hybrid DFT (HSE06) predicts that the thulium hafnium oxide Tm₂Hf₂O₇ (P1, #1) has a static dielectric constant of 17.1. DFT (r2SCAN) predicts that double perovskite Ba₂O₆SbSc has a static dielectric constant of 20.2. In experiments on Ba2O6SbSc (tetragonal), the static permittivity is 24.3 (at 1 MHz). DFT (r2SCAN) predicts that the scandium hafnium oxide Sc₂HfO₅ (Cmc2₁, #36) has a static dielectric constant of 12.6. hybrid DFT (HSE06) gives the gallium tantalum oxide GaTaO₄ (C2/m, #12) a static dielectric constant of 13.0. hybrid DFT (HSE06) gives the lutetium scandium aluminum oxide LuScAl₂O₆ (P2₁/m, #11) a static dielectric constant of 17.8. DFT (r2SCAN) predicts that CaAlTaO5 (P21/c) has a static dielectric constant of 25.7. DFT (r2SCAN) gives monoclinic LaO₄Ta (P2₁/c, #14) a static dielectric constant of 63.8. When LaO4Ta (P21/c) is measured, the static permittivity is 21.2 (monoclinic P21/c, ceramic, 300 K, infrared reflectivity fit). DFT (r2SCAN) predicts that the scandium zirconium oxide Sc₂ZrO₅ (C2/c, #15) has a static dielectric constant of 21.8. DFT (r2SCAN) gives O₁₀Si₂SnSr₂Zr (P-1, #2) a static dielectric constant of 14.3. hybrid DFT (HSE06) predicts that the calcium yttrium oxide Ca₉Y₂O₁₂ (C2/m, #12) has a static dielectric constant of 14.0. DFT (r2SCAN) gives the scandium tantalum oxide ScTaO₄ (I4₁md, #109) a static dielectric constant of 39.1. DFT (r2SCAN) gives TlGa12As13 (R3) a static dielectric constant of 14.8. DFT (r2SCAN) gives BaPa2O6 (P-31m) a static dielectric constant of 14.6. DFT (r2SCAN) gives GaAlO3 (Pna21) a static dielectric constant of 13.1. r2SCAN, with HSE06's ε∞ predicts that GdTaO4 (P21/c) has a static dielectric constant of 33.7. r2SCAN+U, with HSE06's ε∞ predicts that CaNdNiO₆Ta (Pc, #7) has a static dielectric constant of 19.4.